Calculated properties

With HSE06@PBE, we obtain for hexagonal WSeTe (P-6m2, #187) (at a (0001) biaxial strain of -0.5%) a calculated widest gap near the Fermi level of 1.079 eV and a calculated gap between filled and empty levels of 1.079 eV.
Calculations on substitutional I on the Se site (site 1 of 3) in triclinic Sn4S5Se3 (P1, #1) (1 out of 6) with PBE+D3 yield a calculated widest gap near the Fermi level of 0.674 eV and a calculated gap between filled and empty levels of 0.000 eV. Experimentally, undoped SnS1.25Se0.75 (alloy, P-3m1) has an optical gap of 1.71 eV (300 K, piezoreflectance).
With HSE06, we obtain for substitutional B on the Si site (site 1 of 2) in monoclinic HfSiO4 (P21, #4) (1 out of 4) a calculated widest gap near the Fermi level of 4.038 eV, a calculated gap between filled and empty levels of 1.837 eV, a net spin moment of the cell of 1 μB and a largest spin moment on one atom of 0.344 μB. In experiments on undoped HfSiO4 (amorphous), the band gap is 6.0 eV.
With HSE06, we obtain for substitutional Mg on the Al site in rhombohedral YAlO3 (yttrium aluminum oxide) (R32, #155) (1 out of 8) a calculated widest gap near the Fermi level of 5.331 eV, a calculated gap between filled and empty levels of 0.197 eV, a net spin moment of the cell of 1 μB and a largest spin moment on one atom of 0.166 μB.
With GFN1-xTB (tight binding), we obtain for substitutional Sb on the Si site in zincblende SiGe (1 out of 16) a calculated widest gap near the Fermi level of 0.425 eV and a calculated gap between filled and empty levels of 0.000 eV. When Si0.5Ge0.5 (alloy, amorphous) is measured, the optical gap is 1.43 eV (film, hydrogenated a-Si,Ge:H, about 50 at.% Ge, magnetron sputtered, Tauc plot).
Calculations on a neutral vacancy on the Cl sublattice in monoclinic KO3Cl (40-atom simulation cell) with r2SCAN yield a calculated widest gap near the Fermi level of 2.686 eV and a calculated gap between filled and empty levels of 1.829 eV. Measurements on undoped KO3Cl (P21/m) find a band gap of 8.0 eV (reflection and photoemission yield spectra).
Calculations on substitutional F on the O site (site 2 of 3) in monoclinic Ta2O5 (tantalum oxide) (C2/m, #12) (1 out of 20) with PBEsol yield a calculated widest gap near the Fermi level of 3.320 eV and a calculated gap between filled and empty levels of 0.000 eV. Experimentally, undoped Ta2O5 (phase not stated) has a band gap of 3.9 eV.
With PBE+D3(BJ), we obtain for a neutral Se interstitial in WSSe (P-6m2) (24-atom cell) (remark: doubtful: the cells may differ in a second way, such as a distortion that only some of them made, so their differences needn't come from the stated change) a calculated widest gap near the Fermi level of 0.211 eV and a calculated gap between filled and empty levels of 0.211 eV. Measurements on WSSe (P3m1) find an optical gap of 1.84 eV (film, 1 layer, photoluminescence band centre).
Calculations on neutral As on the Al site (site 2 of 3) in monoclinic Al3Ga2AsSb4 (Cm, #8) (30-atom simulation cell) with HSE06@PBE yield a calculated widest gap near the Fermi level of 1.200 eV and a calculated gap between filled and empty levels of 1.200 eV.
Calculations on substitutional Zn on the Ga site in tetragonal GaAs (gallium arsenide) (I-4m2, #119) (biaxial ε_∥ = -3% on (001), doping level 1/16) with PBEsol yield a calculated widest gap near the Fermi level of 0.508 eV and a calculated gap between filled and empty levels of 0.000 eV. As measured, undoped GaAs (phase not stated) has a band gap of 1.43 eV (near room temperature).
Calculations on substitutional Sb on the Te site in trigonal Pb3SSeTe (P3m1, #156) (1 out of 4) with rev-vdW-DF2 yield a calculated widest gap near the Fermi level of 0.249 eV and a calculated gap between filled and empty levels of 0.000 eV.
Calculations on thiospinel Co2ZnS4 with HSE06 yield a calculated widest gap near the Fermi level of 1.685 eV and a calculated gap between filled and empty levels of 1.685 eV.
Calculations on a neutral vacancy on the Ga sublattice in zincblende GaN (32-atom simulation cell) with HSE06@PBE yield a calculated widest gap near the Fermi level of 1.094 eV, a calculated gap between filled and empty levels of 0.922 eV, a net spin moment of the cell of 3 μB and a largest spin moment on one atom of 0.227 μB. As measured, undoped GaN (zincblende, F-43m) has a band gap of 3.3 eV (0 K).
With HSE06, we obtain for P substituting for C in a sheet of C (1 in 32) (remark: doubtful) a calculated widest gap near the Fermi level of 1.079 eV.
With r2SCAN, we obtain for orthorhombic ZnCd3S3Se (Ima2, #46) a calculated widest gap near the Fermi level of 1.496 eV and a calculated gap between filled and empty levels of 1.496 eV.
Calculations on a neutral vacancy on the P sublattice in zincblende GaP (F-43m, #216) (32-atom simulation cell) with SCAN yield a calculated widest gap near the Fermi level of 1.096 eV and a calculated gap between filled and empty levels of 0.000 eV. Experiment gives undoped GaP (zinc-blende, F-43m) a band gap of 2.3 eV (indirect).
With HSE06@PBE, we obtain for 2H-SiC (at a (0001) biaxial strain of -0.75%) a calculated widest gap near the Fermi level of 3.131 eV and a calculated gap between filled and empty levels of 3.131 eV. When unstrained SiC (2H, P63mc) is measured, the band gap is 3.3 eV (indirect).
Calculations on rutile TiO2 (P42/mnm, #136) with WC yield a calculated widest gap near the Fermi level of 1.855 eV and a calculated gap between filled and empty levels of 1.855 eV. Measurements on it find a band gap of 3.03 eV (rutile, direct forbidden).
With r2SCAN, we obtain for a neutral vacancy on the N sublattice (next to 6 In) in rhombohedral ScInN2 (scandium indium nitride) (R-3m, #166) (32-atom simulation cell) a calculated widest gap near the Fermi level of 0.420 eV and a calculated gap between filled and empty levels of 0.000 eV.
Calculations on substitutional Ga on the Si site (site 4 of 13) in triclinic Ge3Si13 (P1, #1) (1 out of 26) with PBE yield a calculated widest gap near the Fermi level of 0.281 eV and a calculated gap between filled and empty levels of 0.000 eV.
With HSE03, we obtain for a neutral vacancy on the O sublattice (3-fold site) in monoclinic NaCu7O4 (sodium copper oxide) (C2/m, #12) (24-atom simulation cell) a calculated widest gap near the Fermi level of 1.885 eV and a calculated gap between filled and empty levels of 1.885 eV.
With HSE06, we obtain for substitutional P on the Si site (site 1 of 15) in trigonal GeSi15 (P3m1, #156) (1 out of 45) a calculated widest gap near the Fermi level of 0.562 eV and a calculated gap between filled and empty levels of 0.000 eV.
With PBE0@PBE, we obtain for a neutral O vacancy (next to 3 Ge) in SnGeO4 (Pmn21) (24-atom cell) a calculated widest gap near the Fermi level of 1.742 eV and a calculated gap between filled and empty levels of 1.742 eV.
With PBE, we obtain for a neutral vacancy on the Se sublattice (site 1 of 5) in a sheet of Sn3SSe5 (27-atom simulation cell) a calculated widest gap near the Fermi level of 0.451 eV and a calculated gap between filled and empty levels of 0.451 eV.